| compound | space group | functional | result | measured |
|---|---|---|---|---|
| LiO₆Pb₂Pd | P2₁/c | r2SCAN | electrons per atom (filled shells, Pb 6s) 1.3; band centre from the Fermi level (filled shells, Pb 6s) -7.72 eV; electrons per atom (filled shells, Pb 6p) 0.9; band centre from the Fermi level (filled shells, Pb 6p) -4.84 eV; electrons per atom (filled shells, Pd 4d) 7.8; band centre from the Fermi level (filled shells, Pd 4d) -5.16 eV | - |
| LiO₈Ru₂Tl | R3̄ | HSE06 | calculated band gap 1.1 eV | - |
| Al₄BPt | I4₁/amd | r2SCAN | mean Bader charge (Pt) -4.67 e; mean Bader charge (Al) 1.99 e; mean Bader charge (B) -3.27 e | - |
| Ca₄O₁₉Ta₆ | I23 | HSE06 | calculated least direct gap 4.33 eV; calculated band gap with spin-orbit coupling 4.33 eV; calculated least direct gap with spin-orbit coupling 4.33 eV | - |
| Ag₄Al₇ | Cm | r2SCAN | mean Bader basin volume (Ag) 20.5 Å³; mean Bader basin volume (Al) 14.2 Å³ | - |
| ordered CdSe₀.₂₅S₀.₇₅ | Pmn2₁ | HSE06 | calculated least direct gap 2.04 eV; calculated band gap with spin-orbit coupling 2.00 eV | - |
| Mn(SO₄)₂·2H₂O | P1̄ | HSE06 | calculated band gap 3.1 eV | - |
| scheelite-type INaO₄ | I4₁/a | r2SCAN shifted to the HSE06 gap | refractive index at long wavelengths 1.81; electronic permittivity 3.28; refractive index at 589 nm 1.85; birefringence at long wavelengths 0.028; birefringence at 589 nm 0.028; Abbe number 26 | refractive index = 1.743 (powder, at 589 nm, along c, grain immersion in white light) |
| K₄MnNp₃O₁₂ | Im3̄m | r2SCAN+U | field gradient Vzz (K) -0.166 ×10²¹ V/m²; field gradient's asymmetry (K) 0.00; quadrupole coupling size (K) 0.243 MHz; highest NQR line (K) 0.121 MHz; field gradient Vzz (Mn) 0.00 ×10²¹ V/m² | - |
| Ba₂In₃Pt₂Sn | Cm | r2SCAN | states at the Fermi level per eV per atom of its element (Ba 5d) 0.51; states at the Fermi level per eV per atom of its element (Pt 5d) 0.25; states at the Fermi level per eV per atom of its element (In 5s) 0.067; states at the Fermi level per eV per atom of its element (In 5p) 0.49; states at the Fermi level per eV per atom of its element (Sn 5s) 0.052; states at the Fermi level per eV per atom of its element (Sn 5p) 0.51 | - |
| AuGaTiZn | Pmmm | r2SCAN | energy of formation -0.4 eV/atom | - |
| InVO4 | C2/m | r2SCAN | electron mass (along b) 0.66 m_e; electron mass (at 15° from [101]) 14 m_e; electron mass (at 20° from [10−1]) 40 m_e | - |
| Ni2InSn | Pmmn | r2SCAN | energy of formation -0.1 eV/atom | - |
| Ag₂AlBSe₄ | I4̄ | r2SCAN | r2SCAN gap without the coupling 1.80 eV | - |
| K3CuP2S7 | P21/c | r2SCAN+rVV10 | hole mass (along b) 6.2 m_e; hole mass (at 9° from a) 24 m_e | - |
| CaEuRh₂Sn₄ | Amm2 | r2SCAN | plasma frequency 3.20 eV; rms Fermi velocity 4.39 ×10⁵ m/s; resistivity times mean free path 22.6 ×10⁻¹⁶ Ω m²; lowest plasma frequency 2.84 eV; highest plasma frequency 3.52 eV; resistivity times mean free path along best axis 19.5 ×10⁻¹⁶ Ω m² | - |
| Ag₃Se₈Y₃Zr | R3̄m | r2SCAN+rVV10 | field gradient Vzz (Ag) -0.92 ×10²¹ V/m²; field gradient's asymmetry (Ag) 0.39; field gradient Vzz (Y) 1.54 ×10²¹ V/m²; field gradient's asymmetry (Y) 0.33; field gradient Vzz (Zr) 0.35 ×10²¹ V/m²; field gradient's asymmetry (Zr) 0.00 | - |
| TiAs2 | C2/m | r2SCAN | mean Bader charge (Ti) 1.42 e; mean Bader charge (As) -0.71 e | - |
| BaF₈HgRb₂ | P2/m | r2SCAN | mean electron mass 22.00 m_e | - |
| MoSnW | I4/mmm | r2SCAN | reflectance (450 nm) 57 %; reflectance (550 nm) 58 %; reflectance (633 nm) 58 %; reflectance (650 nm) 57 % | - |
| Ag₂GePd₆ | P6̄2m | r2SCAN | states at the Fermi level per eV per atom of its element (Pd 4d) 0.28; states at the Fermi level per eV per atom of its element (Ag 4d) 0.068; states at the Fermi level per eV per atom of its element (Ge 4s) 0.11; states at the Fermi level per eV per atom of its element (Ge 4p) 0.25 | - |
| CaGd₂O₄ | Cmcm | r2SCAN | mean electron mass 0.88 m_e | - |
| La₄O₇Rh | C2/m | r2SCAN | magnetisation 0.063 T; spin polarisation at Fermi level -100 % | - |
| AgAu₂Ga₂Y | P3̄m1 | r2SCAN | states at the Fermi level 0.44 per eV per atom | - |
| Al₃Ca₂GaIr₂ | Cm | r2SCAN | states at the Fermi level per eV per atom of its element (Ca 3d) 0.30; states at the Fermi level per eV per atom of its element (Ir 5d) 0.38; states at the Fermi level per eV per atom of its element (Ga 4s) 0.045; states at the Fermi level per eV per atom of its element (Ga 4p) 0.43; states at the Fermi level per eV per atom of its element (Al 3p) 0.41 | - |
| ZrZnIn | Amm2 | r2SCAN | plasma frequency 3.89 eV; rms Fermi velocity 5.15 ×10⁵ m/s; resistivity times mean free path 17.7 ×10⁻¹⁶ Ω m²; lowest plasma frequency 3.06 eV; highest plasma frequency 4.77 eV; resistivity times mean free path along best axis 12.0 ×10⁻¹⁶ Ω m² | - |
| CoGaLiTa | F4̄3m | r2SCAN | mean electron mass 3.00 m_e | - |
| V2Ru3Rh3 | Pmmm | r2SCAN | plasma frequency 5.89 eV; rms Fermi velocity 4.37 ×10⁵ m/s; resistivity times mean free path 6.88 ×10⁻¹⁶ Ω m²; lowest plasma frequency 5.08 eV; highest plasma frequency 6.37 eV; resistivity times mean free path along best axis 6.05 ×10⁻¹⁶ Ω m² | - |
| AgBaSn₃ | I4mm | r2SCAN | interband ε2 (0.5 eV) 39; interband ε2 (0.75 eV) 43; interband ε2 (1 eV) 31; interband ε2 (1.25 eV) 23; interband ε2 (1.5 eV) 24; interband ε2 (2 eV) 21 | - |
| Ge₇Rh₂Y₃ | Cmmm | r2SCAN | absorption of a small sphere in water (400 to 700 nm) 14 μm²/μm³; absorption of a small sphere in water (700 to 1350 nm) 5.2 μm²/μm³ | - |
| Cl₄InKMn | P2₁/m | HSE06 | calculated band gap 4.4 eV | - |
| As₂HfNi₇ | I4/mmm | r2SCAN | states at the Fermi level per eV per atom of its element (Hf 5d) 0.20; states at the Fermi level per eV per atom of its element (Ni 3d) 0.34; states at the Fermi level per eV per atom of its element (As 4s) 0.025; states at the Fermi level per eV per atom of its element (As 4p) 0.34 | - |